Computed values

Within r2SCAN+rVV10, a two-dimensional crystal of rucklidgeite (PbBi₂Te₄) in R-3m, #166 (1-layer slab) is found to have an EA of 4.29 eV.
Within DFT (LDA), ScAlN₂ (010) in Pna2₁, #33 (10.3 Å thick film) is found to have an EA of 2.01 eV.
Within DFT-PBE, ScSnSe₂I (100) in I-4m2, #119 (4.5 Å thick film) is found to have an EA of 4.08 eV.
Within DFT-PBEsol, the (010) surface of CdPbO2 in P21/m (4.0 Å film) is found to have an EA of 2.85 eV.
The (11-20) surface of Ga2AsBi in R3m (8.4 Å film) was studied in revPBE, where its EA equals 3.42 eV.
Within DFT (r2SCAN), SrAgSF (100) in P4/nmm, #129 (6.1 Å thick film) is found to have an EA of 2.74 eV.
Within r2SCAN+rVV10, the (11-20) surface of LaY3O6 in P3m1 (3.7 Å film) is found to have an EA of 1.41 eV.
Y₂Sc₃N₅ (010) in Immm, #71 (4.7 Å thick film) was studied in DFT-PBEsol, where its EA equals 2.66 eV.
ilmenite NiTiO₃ (0001) (4.5 Å thick film) was studied in DFT-PBE (remark: not the ground state), where its EA equals 1.99 eV.
In₃GaN₄ (010) in Cm, #8 (7.0 Å thick film) was studied in PBEsol+D3(BJ), where its EA equals 4.68 eV.
A two-dimensional crystal of GeSb₂S₂Te₂ in R3m, #160 (1-layer slab) was studied in rev-vdW-DF2 (remark: doubtful), where its EA equals 5.18 eV.
The (0001) surface of beta-Sn3N4 in P63/m (8.6 Å film) was studied in hybrid DFT (HSE06), where its EA equals 5.42 eV.
wurtzite InN (11-20) in P6₃mc, #186 (5.4 Å thick film) was studied in B3LYP, where its EA equals 4.48 eV. In the lab, InN (P63mc) shows an electron affinity of 5.8 eV (approximate value).
Within DFT-PBE, the (100) surface of BaTa2O6 in Pbam (12.2 Å film) is found to have an EA of 3.05 eV.
Ta₂O₅ (010) in Cmmm, #65 (6.5 Å thick film) was studied in vdW-DF, where its EA equals 3.64 eV. Measurements on Ta2O5 (phase not stated) find an electron affinity of 3.2 eV.
Ge₂Si (11-20) in P3m1, #156 (H-terminated 4.0 Å slab) was studied in DFT (r2SCAN), where its EA equals 2.73 eV.
Within rSCAN, a sheet of ZrSn2S6 is found to have an EA of 5.72 eV.
Within DFT (LDA), a sheet of 3R-MoS2 in R3m (2 layers) (remark: doubtful) is found to have an EA of 4.58 eV. Experimentally, MoS2 (P63/mmc) has an electron affinity of 4 eV.
The (100) surface of β-Ga2O3 in C2/m (12.1 Å film) was studied in DFT (r2SCAN), where its EA equals 4.80 eV. As measured, it has an electron affinity of 4 eV (single crystal, (100) face, photoemission spectroscopy).
Within HSE06@PBE, the (11-20) surface of CuPt-ordered Ga2PAs in R3m (9.7 Å film) is found to have an EA of 4.07 eV.
CaCN₂ (11-20) in R-3m, #166 (3.7 Å thick film) was studied in DFT-PBE, where its EA equals 1.96 eV.
Within PBE0@PBE, GaAlN₂ (11-20) in P3m1, #156 (4.8 Å thick film) is found to have an EA of 3.22 eV.
The (110) surface of chalcopyrite AgInS2 in I-42d (4.1 Å film) was studied in PBEsol+D3, where its EA equals 3.91 eV.
A two-dimensional crystal of 3R-MoTe₂ in R3m, #160 (thickness of 3 layers) was studied in DFT (r2SCAN) (remark: doubtful), where its EA equals 3.86 eV. In the lab, MoTe2 (P63/mmc) shows an electron affinity of 4.14 eV (film, 5.6 nm, UPS valence edge combined with the Tauc gap).
Within HSE06@PBE, a two-dimensional crystal of InGaSe₂ in Pmn2₁, #31 (1-layer slab) is found to have an EA of 3.94 eV.
Within DFT-PBE, a (110)-cut slab of SiS₂ (approximately 14 Å thick, with O on the outermost S sites) is found to have an EA of 4.38 eV.
Within HSE06@PBE, the (001) surface of NaBiSe2 in Fd-3m (12.1 Å film) is found to have an EA of 3.25 eV.
Within DFT-PBE, ilmenite KSbO₃ (11-20) (5.4 Å thick film) is found to have an EA of 3.39 eV.
CaZn₂Sb₂ (11-20) in P-3m1, #164 (8.8 Å thick film) was studied in DFT-PBE, where its EA equals 3.22 eV.
Within rev-vdW-DF2, a sheet of CrBr3 in R-3 (2 layers) is found to have an EA of 4.91 eV.
A sheet of Mo2SSe2Te in P21/m (1 layer) was studied in DFT (LDA) (remark: doubtful), where its EA equals 4.03 eV.
zinc-blende GaN (110) (9.7 Å thick film) was studied in PBE+D3(BJ), where its EA equals 4.28 eV. Experiment gives GaN (wurtzite, P63mc) an electron affinity of 4.1 eV (298 K).